## Zn$_{2}$InPN$_{4}$ (Pmn2$_{1}$)
DFT (r2SCAN) results
shear modulus: 89 GPa
Young's modulus: 229 GPa

## Y$_{4}$ZnTe$_{3}$ (R-3m)
r2SCAN+rVV10 results
shear modulus: 30 GPa
Young's modulus: 78 GPa

## PrEu (P-6m2)
DFT (r2SCAN) results
formation energy: 0.01 eV/atom

## CaAgF$_{3}$ (R3c)
DFT (r2SCAN) results
formation energy: -2.94 eV/atom

## CsLa$_{3}$O$_{5}$ (Pnma)
HSEsol results
formation energy: -3.13 eV/atom

## La$_{3}$Au$_{3}$Sb$_{4}$ (I-43d)
DFT (r2SCAN) results
density: 9.33 g/cm³
energy above competing phases: -69 meV/atom
cohesive energy: 4.30 eV/atom

## Fe3C-type Pt$_{3}$Si(101) surface
DFT (r2SCAN) results
work function: 5.39 eV

## DyHf4Ru5 (P4/mmm)
DFT (r2SCAN) results
density: 13.23 g/cm³
energy above competing phases: -6 meV/atom
states at Fermi level: 0.23 per eV per atom

## BaAg5 (P6/mmm)
DFT (r2SCAN) results
volume: 22.7 Å³/atom
expt.: volume 22.42 Å³/atom (diffraction)

## Ca3Pd2Cu (Pnma)
DFT (r2SCAN) results
density: 4.66 g/cm³
energy above competing phases: 29 meV/atom
cohesive energy: 3.56 eV/atom
states at Fermi level: 0.49 per eV per atom

## Cd$_{2}$SiS$_{4}$ (I-4)
r2SCAN+rVV10 results
bulk modulus: 42 GPa

## ordered ZnSe$_{0.75}$S$_{0.25}$ (P-43m)
r2SCAN+rVV10 results
shear modulus: 31 GPa
Young's modulus: 81 GPa

## Lu$_{3}$SnO (Pm-3m)
DFT (r2SCAN) results
elongation of the equilibrium shape: 1
flatness of the equilibrium shape: 1
share of the equilibrium shape on its main form of face: 66 %
mean surface energy of the equilibrium shape: 0.745 J/m²
formation energy of a 5 nm particle: -1.311 eV per atom
sphericity of the equilibrium shape: 0.93

## SrYF$_{5}$ (C2/c)
PBEsol, at the ground state's structure results
estimated depth of Ce³⁺'s 5d level below the conduction band: 1.23 eV

## MgPd$_{2}$ (Pnma)
DFT (r2SCAN) results
formation energy: -0.59 eV/atom

## Mg$_{2}$Mn$_{2}$Nb$_{2}$O$_{9}$ (P-3c1), ion: Cu, by: interstitial, directions: 1
HSE06 (on a learned potential's structures, which DFT didn't relax again where its forces were small, with any size correction from that potential's own relaxations, and in HSE06's lattice) results
remark: here with no correction for the supercell's size
migration barrier for interstitial Cu along the easiest path, by HSE06: 0.536 eV